niobium iron phosphide NbFeP (Pnma, No. 62), (210) surface, spin polarisation off / DFT (r2SCAN) / surface energy 2.38 J/m2
W-Sn compound WSn (P2_13, No. 198) / r2SCAN, harmonic / lowest optical phonon at Γ (negative if imaginary) by r2SCAN 51 cm⁻¹ / highest phonon at Γ without the LO shift by r2SCAN 241 cm⁻¹ / lowest phonon among the waves that double the cell (negative if imaginary) by r2SCAN -35 cm⁻¹ / most imaginary phonon (negative, or 0 if there is none) by r2SCAN -35 cm⁻¹ / top of the phonon spectrum by r2SCAN 241 cm⁻¹
Nd-Fe-Ru compound NdFeRu (Imma, No. 74), (001) surface / r2SCAN+rVV10 / surface energy 1.82 J/m2
baddeleyite-type tantalum oxide nitride / DFT (r2SCAN) / electronic permittivity by r2SCAN 7.90
niobium monophosphide (I4_1md, No. 109), (102) surface / DFT (r2SCAN) / surface energy 2.46 J/m2
BiSbS3 (Pnma, No. 62) / DFT (r2SCAN) / electronic permittivity by r2SCAN 11.60
ScPd6Sn (P4/mmm), (100) surface / DFT (r2SCAN) / work function 4.48 eV
MoSCl (F-43m, No. 216) / r2SCAN+rVV10 / net magnetic moment 0.00 μB/atom
praseodymium silver arsenide PrAgAs2 (P4/nmm, No. 129) / r2SCAN+rVV10 / formation energy -0.90 eV/atom
lithium copper cobalt oxide Li3Cu4CoO8 (C2/m, No. 12) / DFT (r2SCAN) (remark: the magnetic order is undecided) / net magnetic moment 0.10 μB/atom
Zr-Mn compound ZrMn2 (R-3m, No. 166) / DFT (r2SCAN) / bulk modulus 73 GPa; vs experiment: ZrMn2 (P63/mmc): bulk modulus = 150 GPa (powder, high-pressure X-ray diffraction)
Ag16Cu8MoP7Se32 (P1, No. 1) / DFT (r2SCAN) / density 5.73 g/cm³ / energy above competing phases 31 meV/atom / cohesive energy 3.10 eV/atom
SrZnF4 (I41/a), (001) surface / DFT (r2SCAN) / ionization energy 8.30 eV
yttrium copper telluride YCuTe2 (P2/m, No. 10) / r2SCAN+rVV10 / bulk modulus 50 GPa
Sc-Fe-Cu compound Sc6FeCu5 (Immm, No. 71) / DFT (r2SCAN) / volume 16.8 Å³/atom
Ba9Y2Si6O24 (R-3, No. 148) / hybrid DFT (HSE06) / theoretical least direct gap 6.47 eV
lithium manganese iron oxide Li5Mn2Fe3O10 (P-1, No. 2) / r2SCAN+U (on a learned potential's structures, which DFT didn't relax again where its forces were small, with any size correction from that potential's own relaxations) / migration barrier for O by vacancies along the easiest path 1.49 eV
Cd3Zn2TeSe4 (Imm2, No. 44), Ag interstitial / r2SCAN+rVV10 (remark: may include the filling of a band) / binding energy of one added Ag atom -1.94 eV
potassium tin selenide K2Sn2Se5 (C2/c, No. 15) / DD-r2SCANH with spin-orbit coupling / theoretical band gap 2.05 eV
Mn3Al5 (I4/mmm), (112) surface / DFT (r2SCAN) / work function 4.19 eV
Co2SiO4 (Imma), (110) surface / DFT (r2SCAN) / surface energy 1.23 J/m2
CuIn3Sb2Te2 (Fmm2, No. 42) / HSE06+D3 / theoretical band gap 0.64 eV
Ti8Al4CN3 (P-3m1, No. 164), (10-12) surface / DFT (r2SCAN) / surface energy 2.09 J/m2
Hf-Co-Au compound Hf3Co2Au3 (P-62m, No. 189), (30-31) surface / DFT (r2SCAN) / surface energy 1.96 J/m2